When Cu₂CaSnSe₄ (space group I4̄2m) is calculated with PBE+D3(BJ), the conduction-band effective mass is 0.08 mₑ.
When a two-dimensional crystal of SnCuO₂ (+1.5% in-plane uniaxial strain perpendicular to the shortest lattice vector) is calculated with DFT-PBE (remark: doubtful), the DOS within ~0.2 eV of EF is 0.290 states/eV per atom.
We ran PET-MAD-S 1.6 (machine-learned potential) on CdSnSTe (space group P3m1) and found that its average volume per atom is 35 Å3/atom.
When a two-dimensional crystal of MnBiSbTe₄ is calculated with PBE+U, the conduction band minimum below the vacuum level is 4.0 eV.
We ran PET-OMat-S (machine-learned potential) on CdAs₂O₆ (space group P3̄1m) (constrained to the MnAs₂O₆ lattice) and found that its C44 is 54.07 GPa, its Hill-averaged Poisson ratio is 0.309, its polycrystalline longitudinal sound velocity is 6.632 km/s, its shear sound speed (polycrystalline) is 3.489 km/s and its Debye temperature from elastic constants is 522.6 K.
When hexagonal WO3 (space group P6/mmm) is calculated with DFT-r2SCAN, the bulk elastic modulus is 195 GPa. Measurements on WO3 (P21/c) find a bulk modulus of 27 GPa.
When NbO₂ (space group I4₁/amd) is calculated with vdW-DF2, the enthalpy of formation is -2.8 eV per atom. In the lab, NbO2 (I41/a) shows a formation enthalpy of -796 kJ/mol (298 K, thermochemical tables).
We ran DFT-PBEsol on CoCu (space group P6̄m2) and found that its ρ is 9.344 g/cm^3, its mean nearest-neighbour distance is 2.457 Å, its a is 2.457 Å, its lattice parameter c is 4.163 Å and its ⟨d⟩ from the Cu site to its 12 NNs is 2.488 Å.
We ran DFT (LDA) on ScAlO₃ (space group R3̄) and found that its average volume per atom is 10 Å3/atom. As measured, ScAlO3 (Pnma) has a volume of 9.30 Å³/atom (293 K, diffraction).
We ran r²SCAN+rVV10 on MoVSe4 (space group P-6m2) and found that its total magnetic moment per atom is 0.2 μB/atom.
We ran DFT-PBE on TiTa₃ (space group R3̄m) and found that its DOS within ~0.2 eV of EF is 1.555 states/eV per atom and its average electron speed at the Fermi level is 3.994 10⁵ m/s.
We ran DFT-PBE on zinc-blende GaN (+2.25% [001] uniaxial strain) and found that its average volume per atom is 12 Å3/atom. In experiments on unstrained GaN (P63mc), the volume is 11.52 Å³/atom (diffraction).
We ran HSE06@PBE on MgZn2O3 (space group P3m1) (+1.5% biaxial strain in the (0001) plane, other dimensions held) and found that its calculated E_gap is 2.9 eV. When MgZn2O3 (alloy, P63mc) is measured, the band gap is 3.99 eV (film, optical transmission).
We ran DFT-PBEsol on CoCuSi₂ (space group Pmc2₁) and found that its average volume per atom is 12 Å3/atom.
When ordered Si₀.₅Ge₀.₅ (space group P3m1) is calculated with PET-MAD-S 1.6 (machine-learned potential), the C44 is 40.76 GPa.
When WRuSi (space group P6̄2m) is calculated with PET-OMat-S (machine-learned potential), the frequency of the lowest Γ-point optical mode (negative values denote imaginary frequencies) is 85.61 1/cm.